Co4TiZrSi4 (C2/m); MACE-MPA-0 (machine-learned potential); lowest optical phonon at the zone centre (negative if imaginary) 108.7 cm⁻¹
BaPbRu2O6 (I-42m); MACE-MPA-0 (machine-learned potential); lowest optical phonon at the zone centre (negative if imaginary) -58.45 cm⁻¹
PbSn (R-3m), -1.5% biaxial strain in the (10-10) plane; DFT-LDA; lowest optical phonon at the zone centre (negative if imaginary) 33.05 cm⁻¹
LiBiSCl2 (Cmcm); PBE+D3(BJ); lowest optical phonon at the zone centre (negative if imaginary) 39.51 cm⁻¹
AlB2-type ScB2 (P6/mmm), -1.5% uniaxial strain along [1-100]; optB86b-vdW; lowest optical phonon at the zone centre (negative if imaginary) 419.5 cm⁻¹
Na2MgZnAs2 (P-4m2); PET-MAD-S 1.6 (machine-learned potential); lowest optical phonon at the zone centre (negative if imaginary) 105.1 cm⁻¹
Ba3Zr2SnO9 (Cmmm); rigid-ion Morse (force field); lowest optical phonon at the zone centre (negative if imaginary) 93.05 cm⁻¹
wurtzite SiC, +1.5% biaxial strain in the (0001) plane; GFN1-xTB (tight binding); lowest optical phonon at the zone centre (negative if imaginary) 230.2 cm⁻¹
P (Cmce), at 1 GPa; PBE+D3(BJ); lowest optical phonon at the zone centre (negative if imaginary) 79.66 cm⁻¹
SrTiO2Se (Pmm2); SevenNet-0 (machine-learned potential) (remark: doubtful: it relaxed to a cell whose proportions differ from the given one's by over 8%); lowest optical phonon at the zone centre (negative if imaginary) -115.7 cm⁻¹
wurtzite AlSb (P63mc); DFT (r2SCAN); lowest optical phonon at the zone centre (negative if imaginary) 51.36 cm⁻¹; mean electronic relative permittivity 10.04; vs expt.: AlSb (F-43m): electronic permittivity 10.2 (optical dielectric constant)
ZnH2O2, 2D sheet; PBEsol+D3(BJ); lowest optical phonon at the zone centre (negative if imaginary) 239.1 cm⁻¹
WC-type MoP; DFT-LDA; lowest optical phonon at the zone centre (negative if imaginary) 417.3 cm⁻¹
CdSbScS4 (I-4); PET-OMAD-S (machine-learned potential); lowest optical phonon at the zone centre (negative if imaginary) 10.19 cm⁻¹
InAl3N4 (P3m1); r2SCAN+D3(BJ)-ATM; lowest optical phonon at the zone centre (negative if imaginary) 97.64 cm⁻¹; mean electronic relative permittivity 4.870
corundum-type Ga2O3, +1.2% biaxial strain in the (0001) plane; DFT (r2SCAN); lowest optical phonon at the zone centre (negative if imaginary) 153.9 cm⁻¹; mean electronic relative permittivity 4.069; long-wavelength refractive index (mean over directions) 2.017; birefringence (extraordinary less ordinary index) -0.045; vs expt.: Ga2O3 (R-3c): refractive index 2.01 (film, 269 nm, at 633 nm, spectroscopic ellipsometry); unstrained Ga2O3 (α, corundum, R-3c): electronic permittivity 3.69
Ba2OTe (R-3m), +1.5% biaxial strain in the (11-20) plane; DFT (PBE); lowest optical phonon at the zone centre (negative if imaginary) -60.27 cm⁻¹; mean electronic relative permittivity 6.000; long-wavelength refractive index (mean over directions) 2.450
SnSi2Ge3 (P3m1), -0.5% uniaxial strain along [0001]; GFN1-xTB (tight binding); lowest optical phonon at the zone centre (negative if imaginary) 37.55 cm⁻¹
Zr4Al2CN (P-3m1); PET-OMat-S (machine-learned potential); lowest optical phonon at the zone centre (negative if imaginary) 66.15 cm⁻¹
LuAlN2 (I41/amd); PET-OMat-S (machine-learned potential); lowest optical phonon at the zone centre (negative if imaginary) -239.8 cm⁻¹
YSn3 (Fm-3m), on the lattice of YCd3; DFT (PBEsol); lowest optical phonon at the zone centre (negative if imaginary) 116.8 cm⁻¹
Li2AgAl (Fm-3m), on the lattice of Li2AgSn; RPBE; lowest optical phonon at the zone centre (negative if imaginary) 80.54 cm⁻¹
InAgO (C2/m); DFT (PBE); lowest optical phonon at the zone centre (negative if imaginary) -44.39 cm⁻¹
Y5ScTa2O14 (C2/m); SevenNet-l3i5 (machine-learned potential); lowest optical phonon at the zone centre (negative if imaginary) -184.5 cm⁻¹
SrMgVO4 (I4mm); PET-OMat-S (machine-learned potential) (remark: doubtful: it relaxed to a cell whose proportions differ from the given one's by over 8%); lowest optical phonon at the zone centre (negative if imaginary) -174.8 cm⁻¹
TaNb2C3 (Immm), +2% biaxial strain in the (001) plane; PET-OMAD-S (machine-learned potential); lowest optical phonon at the zone centre (negative if imaginary) 105.3 cm⁻¹
wurtzite SiGe (P63mc), +2% biaxial strain in the (0001) plane; PET-OMat-S (machine-learned potential); lowest optical phonon at the zone centre (negative if imaginary) 72.88 cm⁻¹
KLiTaNbO6 (C2); DFT (PBE); lowest optical phonon at the zone centre (negative if imaginary) 60.71 cm⁻¹
ZnSn (I-4m2); optB88-vdW; lowest optical phonon at the zone centre (negative if imaginary) -46.10 cm⁻¹
Sn5SSeTe3 (I4mm); PET-OMAD-S (machine-learned potential); lowest optical phonon at the zone centre (negative if imaginary) -86.39 cm⁻¹
H4NF Ih, -0.5% biaxial strain in the (0001) plane; DFT (r2SCAN); lowest optical phonon at the zone centre (negative if imaginary) 54.31 cm⁻¹; mean electronic relative permittivity 1.742; long-wavelength refractive index (mean over directions) 1.320; birefringence (extraordinary less ordinary index) 0.002; vs expt.: unstrained H4NF (solid, P63mc): refractive index 1.315 (at 589 nm, hexagonal)
Ga5P2As2Sb (R3m); PET-OMAD-S (machine-learned potential); lowest optical phonon at the zone centre (negative if imaginary) 39.15 cm⁻¹